First-principles data

| Crystal | Space group | System | Functional | Remark | Result | measured |
|---|---|---|---|---|---|---|
| rock-salt GeTe | - | - | PET-MAD-S 1.6 (machine-learned potential) | - | G_Hill 37.43 GPa; isotropic Young's modulus in the Voigt–Reuss–Hill (VRH) scheme 89.69 GPa; stiffness matrix element C11 148.0 GPa; stiffness matrix element C12 0.24 GPa; stiffness matrix element C44 22.86 GPa; νH 0.198 | GeTe (R3m): shear modulus 20 GPa (resonant ultrasound spectroscopy at room temperature), Young's modulus 50.9 GPa (resonant ultrasound spectroscopy at room temperature); GeTe (rhombohedral, R3m): Poisson's ratio 0.25 (ceramic, 300 K, derived from ultrasonic sound velocities) |
| cubic Al4PN3 | P-43m | - | DFT-PBE | - | G_Hill 84.07 GPa; isotropic Young's modulus in the Voigt–Reuss–Hill (VRH) scheme 212.3 GPa; stiffness matrix element C11 220.0 GPa; stiffness matrix element C12 113.5 GPa; stiffness matrix element C44 114.2 GPa; νH 0.263 | - |
| cubic perovskite SrZrO3 | - | - | DFT-PBE | - | G_Hill 89.78 GPa; isotropic Young's modulus in the Voigt–Reuss–Hill (VRH) scheme 225.3 GPa; stiffness matrix element C11 313.1 GPa; stiffness matrix element C12 73.29 GPa; stiffness matrix element C44 73.88 GPa | SrZrO3 (perovskite, Pnma): Young's modulus 170 GPa |
| tetragonal ordered InP0.6As0.4 | I-4m2 | - | DFT (r2SCAN) | - | G_Hill 32.00 GPa; isotropic Young's modulus in the Voigt–Reuss–Hill (VRH) scheme 82.25 GPa; stiffness matrix element C11 113.7 GPa; stiffness matrix element C12 27.88 GPa; stiffness matrix element C13 49.91 GPa | - |
| YIn4N5 | C2/m | - | MACE-MPA-0 (machine-learned potential) | - | G_Hill 84.73 GPa; isotropic Young's modulus in the Voigt–Reuss–Hill (VRH) scheme 214.5 GPa; νH 0.266; polycrystalline P-wave velocity 5.889 km/s; aggregate shear-wave velocity VS 3.325 km/s; Debye temperature from elastic constants 463.6 K | - |
| tetragonal SnPb5Ge6 | P-4m2 | - | PET-OMAD-S (machine-learned potential) | - | G_Hill 14.15 GPa; isotropic Young's modulus in the Voigt–Reuss–Hill (VRH) scheme 38.14 GPa; stiffness matrix element C11 63.15 GPa; stiffness matrix element C12 26.63 GPa; stiffness matrix element C13 35.67 GPa; stiffness matrix element C33 53.26 GPa | - |
| cubic Co4N | Pm-3m | keeping the Mn4N lattice | SevenNet-l3i5 (machine-learned potential) | - | G_Hill 45.00 GPa; isotropic Young's modulus in the Voigt–Reuss–Hill (VRH) scheme 125.5 GPa; stiffness matrix element C11 261.1 GPa; stiffness matrix element C12 165.2 GPa; stiffness matrix element C44 43.15 GPa; νH 0.394 | - |
| FeSi-type CoSi | - | - | DFT (r2SCAN) | - | G_Hill 133.2 GPa; isotropic Young's modulus in the Voigt–Reuss–Hill (VRH) scheme 338.7 GPa; stiffness matrix element C11 420.1 GPa; stiffness matrix element C12 161.0 GPa; stiffness matrix element C44 135.6 GPa; νH 0.272 | C11 354.3 GPa (single crystal, 6.5 K, sound velocities), C12 131.3 GPa (single crystal, 300 K), C44 115.9 GPa (single crystal, 300 K) |
| hexagonal MgCo6Si6 | P6/mmm | - | MACE-MPA-0 (machine-learned potential) | - | G_Hill 91.16 GPa; isotropic Young's modulus in the Voigt–Reuss–Hill (VRH) scheme 233.8 GPa; stiffness matrix element C11 287.6 GPa; stiffness matrix element C12 112.5 GPa; stiffness matrix element C13 98.75 GPa; stiffness matrix element C33 435.4 GPa | - |
| FePt2Pd | Pmmm | - | PET-OMat-S (machine-learned potential) | - | G_Hill 92.12 GPa; isotropic Young's modulus in the Voigt–Reuss–Hill (VRH) scheme 195.3 GPa; νH 0.060; polycrystalline P-wave velocity 3.494 km/s; aggregate shear-wave velocity VS 2.390 km/s; Debye temperature from elastic constants 320.0 K | - |
| LiNbO3-type MgTiO3 | R3c | - | MACE-MPA-0 (machine-learned potential) | - | G_Hill 75.81 GPa; isotropic Young's modulus in the Voigt–Reuss–Hill (VRH) scheme 195.6 GPa; stiffness matrix element C11 296.8 GPa; stiffness matrix element C12 116.5 GPa; stiffness matrix element C13 83.86 GPa; stiffness matrix element C33 245.8 GPa | - |
| orthorhombic InGa2Sb3 | Imm2 | - | DFT (LDA) | doubtful | G_Hill 26.76 GPa; isotropic Young's modulus in the Voigt–Reuss–Hill (VRH) scheme 68.57 GPa; νH 0.281; empirically predicted hardness HV 4.041 GPa; polycrystalline P-wave velocity 3.900 km/s; aggregate shear-wave velocity VS 2.152 km/s | - |
| Ga4Al3P7 | R3m | - | PET-MAD-S 1.6 (machine-learned potential) | - | G_Hill 48.16 GPa; isotropic Young's modulus in the Voigt–Reuss–Hill (VRH) scheme 120.2 GPa; νH 0.247; empirically predicted hardness HV 7.272 GPa; polycrystalline P-wave velocity 6.534 km/s; aggregate shear-wave velocity VS 3.786 km/s | - |
| Hf3Nb4C3N4 | Cm | - | SevenNet-l3i5 (machine-learned potential) | - | G_Hill 122.4 GPa; isotropic Young's modulus in the Voigt–Reuss–Hill (VRH) scheme 316.8 GPa; νH 0.294; polycrystalline P-wave velocity 6.411 km/s; aggregate shear-wave velocity VS 3.463 km/s; Debye temperature from elastic constants 508.2 K | - |
| Rb2WCl6 | Fm-3m | - | PET-OMat-S (machine-learned potential) | - | G_Hill 5.03 GPa; isotropic Young's modulus in the Voigt–Reuss–Hill (VRH) scheme 13.20 GPa; stiffness matrix element C11 15.86 GPa; stiffness matrix element C12 9.67 GPa; stiffness matrix element C44 6.96 GPa; νH 0.312 | - |
| tetragonal ordered Ge2.5Si0.5N4 | I-4 | - | PET-OMAD-S (machine-learned potential) | - | G_Hill 102.1 GPa; isotropic Young's modulus in the Voigt–Reuss–Hill (VRH) scheme 261.6 GPa; stiffness matrix element C11 275.1 GPa; stiffness matrix element C12 159.3 GPa; stiffness matrix element C13 161.9 GPa; stiffness matrix element C33 276.8 GPa | - |